First-principles data

Crystal, Space group, Case, Theory, Remark, Result, expt.
alpha-PbO2-type tin(IV) oxide, No. 60, uniaxial strain ε = +2.4% along [001], r²SCAN, -, cell volume per atom 12.0 Å3/atom, unstrained SnO2 (P42/mnm): volume 11.92 Å³/atom (diffraction)
Mo2MgCaN6, No. 1, -2% isotropic strain within the (010) plane, r²SCAN, -, CBM effective mass 0.85 m₀, -
Ag4BaAs2, R-3m, -, SevenNet-l3i5 (machine-learned potential), -, G_Hill 9.42 GPa; E_Hill 26.67 GPa; stiffness matrix element C11 91.98 GPa; stiffness matrix element C12 55.52 GPa; stiffness matrix element C13 29.30 GPa; stiffness matrix element C33 74.70 GPa, -
La2SbSe, No. 74, -, PET-OMat-S (machine-learned potential), -, compression modulus 59 GPa, -
Ga2AuAgSm, No. 129, -, rVV10+U, -, electronic density of states near the Fermi level (within about 0.2 eV) 0.518 states/eV per atom; spin polarization near the Fermi level -1.83 %; maximum local spin moment 5.941 μ_B, -
Ru2CoNiAl4, P4mm, -, DFT-LDA, -, ΔE_f -0.67 eV atom⁻¹, -
Cu2ZnSnS4 (copper zinc tin sulphide), No. 40, uniaxial strain ε = +2.4% along [100], r²SCAN, -, longest S bond length in the first coordination shell 2.528 Å; average strain perpendicular to the loading direction -0.845 %, -
CsHF2, P63/mmc, -, SevenNet-0 (machine-learned potential), -, ΔE_f -2.29 eV atom⁻¹, "CsHF2 (I4/mcm): formation enthalpy -923.8 kJ/mol (single crystal, 298 K)"
LaVO4 (lanthanum orthovanadate), No. 88, -, MS2, -, computed electronic band gap 3.43 eV, "LaVO4 (monoclinic monazite, P21/c): band gap 3.5 eV (powder)"
CuInTlCl2Br2, No. 107, -, GGA-PBEsol, -, computed electronic band gap 0.00 eV, -
SrTiO3 (strontium titanium trioxide), No. 99, -, DFT-LDA, doubtful, cell volume per atom 11.5 Å3/atom, SrTiO3 (Pm-3m): volume 11.91 Å³/atom (diffraction)
ZnHg2MgTe4, No. 25, -, r²SCAN, -, CBM effective mass 0.07 m₀, -
Pd3Ge4, No. 12, -, GGA-PBEsol, -, computed electronic band gap 0.00 eV, -
MoLiPO, No. 51, -1.2% isotropic strain within the (100) plane, PBEsol+DMFT, -, largest screened d-shell local moment in the paramagnetic phase 0.612 μ_B; instantaneous d-shell moment (maximum over sites) 1.837 μ_B; quasiparticle mass enhancement factor m*/m_b 1.567, -
In9AuNi5, No. 157, -, PET-OMat-S (machine-learned potential), -, ΔE_f -0.15 eV atom⁻¹, -
ZnAuCuPd2, No. 63, -, GGA-PBEsol, -, frequency of the lowest Γ-point optical mode (negative values denote imaginary frequencies) 68.54 cm^-1, -